- triclinic Mg4Ge2SnSiN8 (P1): optB88-vdW (remark: doubtful) hole mass (harmonic mean over directions) 0.607 m_e
- monoclinic Hf2TiSnS8 (hafnium titanium tin sulfide) (Pm), 2D form, 1-layer slab: DFT-LDA (remark: doubtful: it includes the strain energy of another functional's geometry) energy of formation -1.3 eV per atom
- (001) monoclinic SnGeO4 surface (P2/c), slab thickness = 7.6 Å: DFT (PBE) calculated band gap 0.8 eV
- zinc-blende SiGe (F-43m): GFN1-xTB (tight binding) shear modulus (Hill average) 39.07 GPa, Young's modulus (Hill average) 100.1 GPa, energy of mixing from Ge and Si in the Fd-3m structure -50.40 meV/atom, Poisson's ratio (Hill average) 0.281, longitudinal speed of sound in a polycrystal 5.962 km/s, transverse speed of sound in a polycrystal 3.288 km/s
- monoclinic Ga6PAs2Sb3 (Pm): DFT-LDA volume 24 Å³ per atom
- rhombohedral NbS2 (niobium sulfide) (R-3m), 2D form, number of layers: 2: PBE+D3(BJ) density of states within about 0.2 eV of the Fermi level 0.582 states/eV per atom
- trigonal WMoN2 (tungsten molybdenum nitride) (P3m1), neutral Mo vacancy (V(Mo)), 36-atom supercell: DFT (PBE) density of states within about 0.4 eV of the Fermi level 0.549 states/eV per atom
- orthorhombic MgZn3O4 (magnesium zinc oxide) (Amm2), (010) face, slab thickness = 11.9 Å: DFT (PBEsol) (remark: doubtful: the gap is so narrow that the bands may be crossed or inverted) calculated smallest direct gap 0.098 eV [experiment: MgZn3O4 (alloy, P63mc): band gap 3.83 eV (film, optical absorption)]
- cubic AlP, Se substituting for P (Se(P)), substitution level 1/16: DFT-LDA (remark: doubtful) net spin moment of the cell 0.000 μB, largest spin moment on one atom 0.000 μB
- (100) monoclinic In-Al compound In6Al surface (C2/m), slab thickness = 11.7 Å: PET-MAD-S 1.6 (machine-learned potential) surface energy 0.3 J/m²
- rhombohedral Cd2PCl (R3m): PBE+D3 (remark: doubtful: the k-points may have missed a band edge, or a crossing of bands) calculated widest gap near the Fermi level 0.632 eV
- monoclinic HfWO4 (hafnium tungsten oxide) (P2_1/c): DFT-LDA volume 11 Å³ per atom
- tetragonal Mg2SiGeP4 (I-4): PET-OMat-S (machine-learned potential) volume 22 Å³ per atom
- tetragonal Pb2F2ClBr (P4mm), neutral interstitial O (O(i)), 24-atom supercell: DFT (PBEsol) largest shift of a host atom 0.745 Å
- tetragonal Y2O2Se (I4/mmm): DFT (PBEsol) lattice constant a 3.789 Å, lattice constant c 11.95 Å, density 5.589 g/cm³, mean distance to the nearest neighbour 2.414 Å, mean distance from Se to its 22 nearest neighbours 3.536 Å
- (101) tetragonal Mo-Co compound Mo2Co surface (I4/mcm), slab thickness = 7.4 Å: DFT (PBEsol) work function 4.7 eV
- (100) tetragonal Li-Cu compound LiCu3 surface (I4/mmm), slab thickness = 7.3 Å: PBEsol+D3(BJ) (remark: doubtful) density of states within about 0.2 eV of the Fermi level 0.340 states/eV per atom
- monoclinic Ge3Si3P4As2 (Cm), 2D form, 1-layer slab: SevenNet-0+D3(BJ) (machine-learned potential) energy of formation 0.0 eV per atom
- monoclinic Ta5NbC6 (tantalum niobium carbide) (P2/m), Mo substituting for Ta (Mo(Ta)) (site 3 of 3), substitution level 1/10: DFT (PBE) substitution energy 1.5 eV
- orthorhombic CdSn5O6 (cadmium tin oxide) (Pmm2): r2SCAN+D3(BJ) volume 17 Å³ per atom
- K2Li8TaNbO10 (P1): SevenNet-0 (machine-learned potential) energy of formation -2.3 eV per atom
- MgZnCl4 (C2/m): PBE0@PBE calculated smallest direct gap 6.707 eV
- (11-20) hexagonal Sr-Au-Bi compound SrAuBi surface (P6_3/mmc), slab thickness = 9.8 Å: PW91 electron affinity 3.5 eV
- cubic Si4Ge3C (P-43m): MACE-MPA-0 (machine-learned potential) volume 18 Å³ per atom